{"compound": "gallium phosphide GaP", "space_group": "P6₃/mmc, No. 194", "system": "at 1.5 GPa", "lab value": "GaP (F-43m) at ambient pressure: band gap 2.26 eV (approximate)", "method": "LDA", "calculated band gap [eV]": 0.00}
{"compound": "iron arsenide FeAs", "space_group": "Pnma, No. 62", "system": "in the unit cell of FeP", "method": "vdW-DF-cx", "net magnetization [μ_B/atom]": 0.00}
{"compound": "Zn₂CdS₂Se", "space_group": "P3m1, No. 156", "system": "(0001)-plane biaxial strain: -2.4%", "method": "PBEsol", "CBM effective mass [mₑ]": 0.11}
{"compound": "In2PSb", "space_group": "R3m", "method": "PET-OMat-S (machine-learned potential)", "remark": "without LO-TO splitting", "highest-frequency Γ mode without LO–TO splitting [1/cm]": 277}
{"compound": "ordered Hg₀.₂Zn₀.₈S", "space_group": "R3m, No. 160", "system": "strained +1.2% in shear between [0001] and [112̄0]", "method": "PET-MAD-S 1.6 (machine-learned potential)", "E_strain [meV/atom]": 0.212, "shear component of the stress tensor [GPa]": 0.278}
{"compound": "PdNiV", "space_group": "P4/nmm", "method": "r2SCAN", "net magnetization [μ_B/atom]": 0.49}
{"compound": "silver bismuth antimonide Ag₅Bi₃Sb₄", "space_group": "Pmm2, No. 25", "method": "PBE", "calculated band gap [eV]": 0.00}
{"compound": "Mo2SSe2Te", "space_group": "P3m1", "system": "+0.5% biaxial strain in the (0001) plane", "method": "LDA", "CBM effective mass [mₑ]": 0.67}
{"compound": "Ge9Si", "space_group": "I-4m2", "system": "+3.6% shear strain between [001] and [100]", "method": "PBEsol", "E_strain [meV/atom]": 5.503, "shear component of the stress tensor [GPa]": 2.162}
{"compound": "tantalum vanadium oxide TaVO₅", "space_group": "P2/m, No. 10", "method": "PBEsol", "crystallographic density Dx [g/cm^3]": 5.931, "average distance from each atom to its closest neighbor [Å]": 1.825, "cell length a [Å]": 3.823, "unit cell dimension b [Å]": 3.659, "c-axis length [Å]": 12.51, "β (conventional cell) [degrees]": 93.60}
{"compound": "platinum nickel germanide PtNiGe₃", "space_group": "P3m1, No. 156", "method": "r2SCAN", "remark": "doubtful: it includes the strain energy of another functional's geometry", "formation energy from the elements [eV per atom]": -0.09}
{"compound": "SnGeCS", "space_group": "R3m, No. 160", "system": "at 16 GPa", "method": "PBEsol", "mean atomic volume [Å^3/atom]": 15.8}
{"compound": "chromium antimonide CrSb", "space_group": "P6₃/mmc, No. 194", "system": "at 10 GPa", "lab value": "CrSb (P63/mmc) at ambient pressure: band gap 0 eV (metallic, no gap)", "method": "PBE", "calculated band gap [eV]": 0.00}
{"compound": "titanium platinum telluride TiPtTe₄", "space_group": "P2/m, No. 10", "method": "LDA", "net magnetization [μ_B/atom]": 0.00}
{"compound": "BaAl2ZrO6", "space_group": "R32", "method": "SevenNet-l3i5 (machine-learned potential)", "remark": "without LO-TO splitting", "highest-frequency Γ mode without LO–TO splitting [1/cm]": 720}
{"compound": "L10 PtFe", "system": "(001)-plane biaxial strain: +1.6%", "lab value": "PtFe (P4/mmm): ordered moment 2.8 μB (for Fe, by neutron diffraction, on a bulk sample)", "method": "WC", "DOS within ~0.2 eV of EF [states/eV per atom]": 0.684, "⟨vF⟩ [10⁵ m/s]": 4.724, "near-EF spin polarization [%]": -40.97, "largest local spin magnetic moment μ_spin [μB]": 2.867, "mean in-plane normal stress in the tension-positive convention [GPa]": 4.811}